Computed values

CsCl-type CsBr (Pm-3m) by r2SCAN+rVV10 => bulk modulus B 18 GPa, shear modulus 11 GPa, Young's modulus of elasticity 28 GPa; vs measured: bulk modulus = 15.92 GPa, shear modulus = 8.8 GPa, Young's modulus = 22 GPa
KBiF4 (P21) by r2SCAN => bulk modulus B 31 GPa, shear modulus 16 GPa, Young's modulus of elasticity 40 GPa
KCrSe2 (R-3m) by r2SCAN+rVV10 => bulk modulus B 52 GPa, shear modulus 33 GPa, Young's modulus of elasticity 82 GPa
Mg2NiRu3Sn2 (R3m) by r2SCAN => bulk modulus B 163 GPa, shear modulus 90 GPa, Young's modulus of elasticity 227 GPa
KNaCuAs (Pmma) by PBEsol => bulk modulus B 27 GPa, shear modulus 12 GPa, Young's modulus of elasticity 32 GPa
Na2Au3In (R-3m) by r2SCAN => bulk modulus B 67 GPa, shear modulus 23 GPa, Young's modulus of elasticity 62 GPa
GaCrWO6 (P42nm) by r2SCAN+U => bulk modulus B 230 GPa, shear modulus 114 GPa, Young's modulus of elasticity 293 GPa
ThIr2Si2 (I4/mmm) by r2SCAN => bulk modulus B 200 GPa, shear modulus 123 GPa, Young's modulus of elasticity 306 GPa
FeVMoO7 (P63) by r2SCAN+U => bulk modulus B 23 GPa, shear modulus 22 GPa, Young's modulus of elasticity 50 GPa
ferroelectric LiTaO3 (R3c) by r2SCAN => bulk modulus B 133 GPa, shear modulus 93 GPa, Young's modulus of elasticity 226 GPa; vs measured: bulk modulus = 126.36 GPa (trigonal, 298 K, adiabatic, Hill average of single-crystal elastic constants), shear modulus = 92.02 GPa (trigonal, 298 K, Hill average of single-crystal elastic constants), Young's modulus = 200 GPa (approximate value)
ZrMn2N (P4/nmm) by r2SCAN+rVV10 => bulk modulus B 141 GPa, shear modulus 103 GPa, Young's modulus of elasticity 249 GPa
Pt2ZrAl (P63/mmc) by r2SCAN => bulk modulus B 192 GPa, shear modulus 72 GPa, Young's modulus of elasticity 191 GPa
beta-tin Ge (I41/amd) by r2SCAN => bulk modulus B 77 GPa, shear modulus 46 GPa, Young's modulus of elasticity 115 GPa; vs measured: Ge (Fd-3m): shear modulus = 54.5 GPa (isotropic aggregate from single-crystal data), Young's modulus = 138 GPa; Ge (phase not stated): bulk modulus = 77 GPa (powder, from equation-of-state fit, energy-dispersive X-ray diffraction)
NaLaS2 (R3m) by r2SCAN+rVV10 => bulk modulus B 42 GPa, shear modulus 21 GPa, Young's modulus of elasticity 54 GPa
Li2BeO2 (Iba2) by r2SCAN => bulk modulus B 105 GPa, shear modulus 69 GPa, Young's modulus of elasticity 171 GPa
Li7LaGe2 (R-3m) by r2SCAN+rVV10 => bulk modulus B 28 GPa, shear modulus 18 GPa, Young's modulus of elasticity 44 GPa
RuB3 (P-6m2) by r2SCAN => bulk modulus B 298 GPa, shear modulus 179 GPa, Young's modulus of elasticity 447 GPa
CsLu5Se8 (C2/m) by r2SCAN+rVV10 => bulk modulus B 42 GPa, shear modulus 25 GPa, Young's modulus of elasticity 62 GPa
UOTe (P4/nmm) by r2SCAN+rVV10 => bulk modulus B 87 GPa, shear modulus 55 GPa, Young's modulus of elasticity 137 GPa
MgBe2P2 (P-3m1) by r2SCAN => bulk modulus B 94 GPa, shear modulus 64 GPa, Young's modulus of elasticity 157 GPa
CoTiAs2O6 (I-42d) by r2SCAN+U => bulk modulus B 61 GPa, shear modulus 29 GPa, Young's modulus of elasticity 76 GPa
Li2WO4 (Fd-3m) by r2SCAN => bulk modulus B 73 GPa, shear modulus 39 GPa, Young's modulus of elasticity 99 GPa
CuZn2GaTe4 (I-42m) by r2SCAN+rVV10 => bulk modulus B 55 GPa, shear modulus 27 GPa, Young's modulus of elasticity 69 GPa
LiTaN2 (R-3m) by r2SCAN+rVV10 => bulk modulus B 155 GPa, shear modulus 108 GPa, Young's modulus of elasticity 263 GPa
CdCl2-type CoCl2 by r2SCAN+rVV10 => bulk modulus B 28 GPa, shear modulus 14 GPa, Young's modulus of elasticity 37 GPa; vs measured: bulk modulus = 22.9 GPa
CaSc2ZrN4 (I4/mmm) by r2SCAN => bulk modulus B 194 GPa, shear modulus 151 GPa, Young's modulus of elasticity 361 GPa
L12 LaSn3 (Pm-3m) by r2SCAN => bulk modulus B 59 GPa, shear modulus 24 GPa, Young's modulus of elasticity 64 GPa; vs measured: bulk modulus = 51.5 GPa (295 K, from elastic constants of the neutron phonon dispersion), Young's modulus = 64 GPa (nanoindentation)
Li2HgO2 (I4/mmm) by r2SCAN => bulk modulus B 55 GPa, shear modulus 15 GPa, Young's modulus of elasticity 42 GPa
ZrPtSi (Pnma) by r2SCAN => bulk modulus B 197 GPa, shear modulus 108 GPa, Young's modulus of elasticity 275 GPa
TiAl2 (I41/amd) by r2SCAN => bulk modulus B 118 GPa, shear modulus 90 GPa, Young's modulus of elasticity 215 GPa
NaNb(BO3)2 (R-3) by r2SCAN => bulk modulus B 65 GPa, shear modulus 43 GPa, Young's modulus of elasticity 105 GPa
SiB2O5 (P-6) by r2SCAN => bulk modulus B 14 GPa, shear modulus 7 GPa, Young's modulus of elasticity 18 GPa